Simulation summary

[DFT-PBEsol] Pt2CuAs in Fm-3m: V/N = 14 Å3/atom
[PET-OMat-S (machine-learned potential)] CoPt8 in I4/mmm: lowest zone-center optical phonon frequency (negative if imaginary) = 86.01 cm-1
[r²SCAN+D3(BJ)] 1T-titanium disulfide, uniaxial [11-20] strain of +2%: a-axis length = 3.411 angstrom, cell length c = 5.676 angstrom, crystal density = 3.214 g cm⁻³, mean nearest-neighbour (NN) spacing = 2.409 angstrom, shortest Ti–X distance (X in the first shell) = 2.409 angstrom, distance from titanium to the furthest atom in its first coordination sphere = 2.428 angstrom [measured: unstrained TiS2 (P-3m1): a = 3.4 Å (powder X-ray diffraction), density = 3.22 g/cm³ (293 K)]
[DFT (LDA)] KNaGa2Si2 in P4mm, on the lattice of KNaAl2Si2 (remark: doubtful): electronic density of states near the Fermi level (within about 0.2 eV) = 0.136 states/eV per atom
[DFT (LDA)] Ba2ScZrO6 in Fm-3m: V/N = 14 Å3/atom
[DFT (r2SCAN)] TaW4 in I4/m (remark: without LO-TO splitting): ω_max(Γ) = 217 cm-1
[DFT-PBEsol] CsBeBrCl2 in Cc: heat of formation = -1.7 eV/atom
[EAM (force field)] D022 TaPd3 in I4/mmm (remark: without LO-TO splitting): ω_max(Γ) = 188 cm-1